First-principles data

Calculations on tetragonal ordered Cd$_{0.5}$Hg$_{0.5}$S [I$\bar{4}$2d, #122] with MACE-MPA-0+D3(BJ) (machine-learned potential) yield a highest zone-center phonon frequency of the computed cell of 271.8 cm-1.
Calculations on cubic ZnCaNa$_{2}$F$_{6}$ [Fm$\bar{3}$m, #225] with BEEF-vdW (remark: doubtful) yield a hole eff. mass (directional harmonic avg.) of 2.019 m_e.
Calculations on rhombohedral Cr$_{2}$S$_{3}$ [R$\bar{3}$c, #167] with r²SCAN yield a magnetization M of 1.20 μ_B/atom.
With GAM, we obtain for trigonal TiAs$_{2}$O$_{6}$F$_{2}$ [P$\bar{3}$m1, #164] (remark: doubtful) a CBM effective mass of 1.05 m_e.
Calculations on tetragonal CuTiZr$_{2}$ [P4/mmm, #123] (biaxially strained by +1% in the (100) plane) with SevenNet-0 (machine-learned potential) yield an E(ε) − E(0) of 0.722 meV per atom and a half-trace of the in-plane stress tensor (compression negative) of 0.650 GPa.
Calculations on orthorhombic AlGa$_{3}$PAs$_{3}$ [Amm2, #38] (biaxially strained by +1.5% in the (001) plane) with PBEsol+D3(BJ) (remark: without LO-TO splitting) yield a highest phonon wavenumber at q = 0 (without LO–TO splitting) of 375 cm-1.
Calculations on orthorhombic Ta$_{2}$O$_{5}$ [Pbam, #55] with HSE yield a cell volume per atom of 17.7 Å³/atom. As measured, Ta2O5 (Pmmm) has a volume of 12.73 Å³/atom (diffraction).
Calculations on monoclinic AuPS$_{2}$ [Pm, #6] with BEEF-vdW yield a lowest q = 0 optical phonon frequency ν$_{opt}$ (minus sign if imaginary) of 98.72 cm-1.
Calculations on Cu3Au-type Ni$_{3}$Mn (biaxially strained by +0.8% in the (001) plane) with r²SCAN yield a theoretical density of 8.529 g cm⁻³, an average nearest-neighbor distance ⟨d$_{NN}$⟩ of 2.508 Å, a smallest first-neighbour distance of nickel of 2.508 Å, a longest Ni bond length in the first coordination shell of 2.529 Å and an out-of-plane strain normal to (001) of -0.887 %.
With r2SCAN+rVV10, we obtain for L12 PtNi3 [Pm-3m] a density of electronic states g(E) within roughly 0.4 eV on either side of the Fermi level of 1.133 states/eV per atom, a spin polarization near E$_{F}$ of -71.74 % and a highest spin magnetic moment among all atomic sites of 0.873 Bohr magnetons.
With HSE, we obtain for Cs4SnPbSb4 [I222] a cell volume per atom of 48.9 Å³/atom.
Calculations on KScSe2 [P-3m1] with vdW-DF3-opt1 yield a formation energy per atom of -1.72 eV per atom.
With r²SCAN, we obtain for rhombohedral Al$_{4}$GaPSb$_{4}$ [R3m, #160] (biaxially strained by +2% in the (0001) plane) an out-of-plane strain normal to (0001) of -0.950 %.
Calculations on hexagonal GaTa$_{4}$C$_{2}$As [P$\bar{6}$m2, #187] with MACE-MPA-0 (machine-learned potential) yield a bulk modulus B of 208 GPa.
With HISS, we obtain for tetragonal Sn$_{2}$PtSrSi [I4mm, #107] (in the BaPtSn$_{2}$Si lattice) a density of electronic states g(E) within roughly 0.2 eV on either side of the Fermi level of 0.222 states/eV per atom.
Calculations on HfMoSe4 [C2/m] with HSE yield a density of electronic states g(E) within roughly 0.2 eV on either side of the Fermi level of 0.155 states/eV per atom, a spin polarization near E$_{F}$ of 85.50 % and a highest spin magnetic moment among all atomic sites of 1.883 Bohr magnetons.